crystal, space group, system, functional, remark, result, experiment
CuPt-ordered AsIn2Sb, -, -, DFT-PBEsol, -, ΔH_f -0.11 eV atom⁻¹, -
S6Sn2Ti, P-3m1, -, PBE+D3(BJ), -, calculated minimum direct band gap 0.584 eV, -
CePd2Si2, I4/mmm, -, LAK, -, magnetic moment per atom 0.16 μB per atom, -
AlCuNb2, Pmmm, +0.5% biaxial strain in the (001) plane, DFT-PBEsol, -, density of electronic states g(E) within roughly 0.2 eV on either side of the Fermi level 0.679 states/eV per atom; energy relative to the unstrained structure 0.503 meV per atom; half-trace of the in-plane stress tensor (compression negative) 1.139 GPa, -
BInN4Sc2, Cm, -0.75% biaxial strain in the (010) plane, DFT-PBEsol, without LO-TO splitting, highest Γ-point phonon frequency 1043 1/cm, -
MoO6W, -, ultrathin sheet, DFT-PBEsol, doubtful, IP 8.82 eV, -
Cr3KO8, C2/m, +2% uniaxial strain along [001], DFT (LDA), -, largest single-site spin moment (m_max) 1.710 Bohr magnetons, -
pre-perovskite PbTiO3, I4/m, +1% uniaxial strain along [110], DFT-PBE, -, electron band mass 1.10 m_0, -
AgCuCl2, R3m, -, PET-OMAD-S (machine-learned potential), -, polycrystalline shear modulus in the Voigt-Reuss-Hill approximation 5.90 GPa; modulus of elasticity (Hill average) 16.99 GPa; elastic modulus C11 48.48 GPa; elastic modulus C12 37.39 GPa; elastic modulus C13 46.73 GPa; elastic modulus C33 88.02 GPa, -
BiSb3Se4Te2, Pm, -3% biaxial strain in the (001) plane, MACE-MPA-0+D3(BJ) (machine-learned potential), -, V/N 27.8 A^3/atom, -
Ba2O6TiZr, Fm-3m, -, DFT-PBE, doubtful, static dielectric constant κ 273.9, -
In4Sr, I4/mmm, -, DFT-PBEsol, -, calculated band-gap energy 0.00 eV, -
PtS4Zr, P2/m, -, HSE06@PBE, -, calculated band-gap energy 1.22 eV, -
Co3Cu3HgNi, P-6m2, -, LAK, -, density of electronic states g(E) within roughly 0.2 eV on either side of the Fermi level 0.723 states/eV per atom; spin polarisation near the Fermi level -59.33 %; largest single-site spin moment (m_max) 2.018 Bohr magnetons, -
CsMn2P2, I4/mmm, -, DFT-PBEsol, -, a-axis length 3.750 angstrom; unit cell dimension c 14.45 angstrom; density ρ 4.981 g/cm^3; mean nearest-neighbor separation 2.509 angstrom, "a = 4.098, c = 14.215 Å (diffraction)"
CdLiSn, P63/mmc, -, MACE-MPA-0 (machine-learned potential), -, ΔH_f -0.19 eV atom⁻¹, -
ScAlO3 (scandium aluminate), R32, -, DFT-PBEsol, -, density ρ 3.959 g/cm^3; mean nearest-neighbor separation 1.956 angstrom; a-axis length 5.068 angstrom; unit cell dimension c 13.57 angstrom; mean distance d_avg of the 6 nearest atoms from the Sc site 2.106 angstrom, "ScAlO3 (perovskite, Pnma): density = 4.28 g/cm³"
N3Nb2Ta, Amm2, "+4.5% uniaxial strain along [010], other dimensions held", MACE-MPA-0 (machine-learned potential), -, energy relative to the unstrained structure 41.71 meV per atom; tension-positive uniaxial stress 25.69 GPa, -
AlGaIn4N6, Cm, -2.4% uniaxial strain along [100], HSE06@PBE, -, calculated minimum direct band gap 1.566 eV, -
BaSrZr2O6, I-42m, -, HSE06@PBE, -, calculated minimum direct band gap 5.458 eV, -
SnSiO4, Cmmm, -, DFT (LDA), -, static dielectric constant κ 12.6, -
Cu3Ga2AlO6, C2/m, -, PBE0, -, calculated band-gap energy 3.35 eV, -
HfVO4, R-3m, -, LAK, -, density of electronic states g(E) within roughly 0.2 eV on either side of the Fermi level 0.471 states/eV per atom; spin polarisation near the Fermi level 100 %; largest single-site spin moment (m_max) 1.153 Bohr magnetons, -
Ge2HfO8Si, Cmmm, +3.6% uniaxial strain along [010], MACE-MPA-0+D3(BJ) (machine-learned potential), -, energy relative to the unstrained structure 16.83 meV per atom; tension-positive uniaxial stress 14.41 GPa, -